Simulation summary

Crystal & Symmetry & Method & Result & measured \\
\hline
zinc titanium molybdenum oxide ZnTiMoO$_6$ & Pbcn, no. 60 & HSE06 & computed lowest direct bandgap 3.94 eV; computed band-gap energy (incl. SOC) 3.94 eV; ΔE vs. competing phases 41 meV/atom & - \\
In$_4$SeS$_4$ & Cm, no. 8 & HSE06 & computed lowest direct bandgap 1.75 eV; computed band-gap energy (incl. SOC) 1.18 eV & - \\
magnesium zinc beryllium telluride Mg$_2$ZnBeTe$_4$ & Pc, no. 7 & HSE06 & computed lowest direct bandgap 3.20 eV & - \\
GaAl(NH3)Se3 & P21 & HSE06 & computed lowest direct bandgap 1.91 eV & - \\
palladium oxide PdO$_2$ & C2/m, no. 12 & HSE06 & computed lowest direct bandgap 2.42 eV & - \\
strontium bismuth oxide Sr$_4$Bi$_2$O & I4mm, no. 107 & HSE06 & computed lowest direct bandgap 1.60 eV; computed band-gap energy (incl. SOC) 0.89 eV & - \\
Na$_2$HfGeO$_5$ & P2$_1$/c, no. 14 & HSE06 & computed lowest direct bandgap 5.08 eV & - \\
barium indium oxide BaIn$_2$O$_4$ & P2$_1$/c, no. 14 & HSE06 & computed lowest direct bandgap 2.80 eV; computed band-gap energy (incl. SOC) 2.80 eV; calculated density 6.93 g cm⁻³; ΔE vs. competing phases 28 meV/atom & band gap = 2.8 eV (monoclinic, powder, diffuse reflectance) \\
manganese tungsten oxide MnW$_6$O$_{12}$ & R-3, no. 148 & HSE06 & computed lowest direct bandgap 2.14 eV & - \\
CsOH & Pnna, no. 52 & HSE06 & computed lowest direct bandgap 4.08 eV; computed band-gap energy (incl. SOC) 4.08 eV; calculated density 3.82 g cm⁻³; ΔE vs. competing phases 42 meV/atom & - \\
ordered Ge$_{0.125}$Si$_{0.875}$ & I-42m, no. 121 & HSE06+D3 & computed lowest direct bandgap 1.17 eV; computed band-gap energy (incl. SOC) 0.96 eV; calculated density 2.82 g cm⁻³; ΔE vs. competing phases 5 meV/atom & - \\
barium titanium oxide Ba$_2$TiO$_4$ & I4/mmm, no. 139 & HSE06 & computed lowest direct bandgap 3.48 eV; computed band-gap energy (incl. SOC) 3.29 eV & - \\
tin oxide Sn$_5$O$_8$ & P2$_1$/c, no. 14 & HSE06 & computed lowest direct bandgap 1.70 eV & - \\
TlSbO$_4$ & C2/c, no. 15 & r²SCAN & computed lowest direct bandgap 1.06 eV & - \\
CeIn(BO$_3$)$_2$ & R-3, no. 148 & HSE06 & computed lowest direct bandgap 3.89 eV; computed band-gap energy (incl. SOC) 3.87 eV; calculated density 5.17 g cm⁻³; ΔE vs. competing phases 14 meV/atom & - \\
K$_3$Cu$_3$Nb$_2$O$_2$Te$_6$ & I2$_1$3, no. 199 & HSE06 & computed lowest direct bandgap 2.04 eV; computed band-gap energy (incl. SOC) 1.94 eV & - \\
barium strontium titanium oxide BaSrTiO$_4$ & P4/nmm, no. 129 & HSE06 & computed lowest direct bandgap 3.59 eV; computed band-gap energy (incl. SOC) 3.47 eV & - \\
PtGe2O6 & P42/mnm & HSE06 & computed lowest direct bandgap 3.40 eV; computed band-gap energy (incl. SOC) 3.45 eV & - \\
Mn4(OH)9F7·H2O & P1 & HSE06 & computed lowest direct bandgap 2.69 eV & - \\
PtSbSiS4Br3 & P-1 & HSE06 & computed lowest direct bandgap 2.33 eV & - \\
CsY2AsS2 & P-3m1 & HSE06 & computed lowest direct bandgap 2.30 eV; computed band-gap energy (incl. SOC) 1.22 eV & - \\
ordered CsBa$_{0.5}$Sr$_{0.5}$H$_3$ & P2$_1$/c, no. 14 & HSE06 & computed lowest direct bandgap 3.49 eV & - \\
K$_7$Li$_5$Ba$_5$Zn$_6$GeF$_{36}$ & Cm, no. 8 & HSE06 & computed lowest direct bandgap 5.45 eV & - \\
α-GeTe & R3m, no. 160 & r²SCAN+D4 & computed lowest direct bandgap 0.87 eV & - \\